Computed values

Task: estimate the r²SCAN result for Li4CaW3O12 in P2/c.
Answer: shear modulus 31 GPa

Task: estimate the HSE06 result for orthorhombic BiHf7Zr8O32 in Cmm2, no. 35.
Answer: calculated energy band gap 2.2 eV

Q: What does r2SCAN+rVV10 give for hexagonal Nb2Se3 in P6_3/mmc, no. 194?
A: The average volume per atom is 20 A^3/atom.
Experiment gives Nb2Se3 (P21/m) a volume of 20.02 Å³/atom (diffraction).

Task: estimate the r2SCAN+rVV10 result for V_Te⁰ in monoclinic IrOsSbTeS2 in P2_1, no. 4 (Te-rich limit).
Answer: defect formation enthalpy ΔHf 4.6 eV

Q: What does r2SCAN+rVV10 give for trigonal Ni3CoTe8 in P-3m1, no. 164?
A: The calculated energy band gap is 0.0 eV.

Q: What does r²SCAN give for L12 FePt3 in Pm-3m, no. 221?
A: The calculated density is 18.17 g/cm^3, the decomposition energy (negative if stable) is -32 meV per atom, the E_coh is 5.73 eV atom⁻¹ and the DOS at the Fermi level is 0.73 per eV per atom.
When it is measured, the density is 18.41 g/cm³ (isoferroplatinum, calculated from X-ray cell).

Task: estimate the r²SCAN result for Al4GeSe2 in R-3m.
Answer: bulk modulus B0 26 GPa

Task: estimate the HSE06 result for Ta2O5 in Pnma.
Answer: calculated minimum direct band gap 4.68 eV
As measured, Ta2O5 (Amm2) has a band gap of 4.0 eV (powder, diffuse reflectance).